{"compound": "Sr2ZrSnO6", "space_group": "P4/m, #83", "method": "DFT-PBE", "electron band mass [m_e]": 0.43}
{"compound": "ordered Zn0.5Cd0.5Ge0.5Si0.5O3", "space_group": "R3, #146", "system": "+2% axial strain in the [0001] direction", "method": "DFT-r2SCAN", "unit-cell parameter a [Å]": 4.940, "lattice parameter c [Å]": 14.71, "theoretical density [g/cm³]": 6.002, "avg. NN distance r_NN [Å]": 1.865, "min. Ge–1NN distance [Å]": 1.853, "longest Ge–neighbour distance in the first coordination sphere [Å]": 1.960}
{"compound": "NaVS2", "space_group": "C2/m, #12", "system": "+4.5% (001) biaxial strain", "method": "DFT-PBEsol", "average volume per atom [Å³ per atom]": 18, "observed": "unstrained NaVS2 (R3m): volume = 16.98 Å³/atom (diffraction)"}
{"compound": "ZrSiC2", "space_group": "P6_3mc, #186", "method": "HSE06@PBE", "theoretical band-gap energy [eV]": 1.6}
{"compound": "Sn", "space_group": "Imma, #74", "system": "-4.5% (001) biaxial strain", "method": "DFT-r2SCAN", "average volume per atom [Å³ per atom]": 26, "observed": "unstrained Sn (I41/amd): volume = 27.05 Å³/atom (diffraction)"}
{"compound": "ordered Zr0.5Ti0.5O2", "space_group": "I-4m2, #119", "system": "+2% equibiaxial strain in (001), other strain components zero", "method": "DFT-r2SCAN", "electron band mass [m_e]": 0.85}
{"compound": "ordered HfSi0.5Ge0.5O4", "space_group": "I-4, #82", "method": "MACE-MPA-0+D3(BJ) (machine-learned potential)", "bulk modulus B [GPa]": 234}
{"compound": "Ba3HfTi2O9", "space_group": "Amm2", "method": "MACE-MPA-0 (machine-learned potential)", "average volume per atom [Å³ per atom]": 14}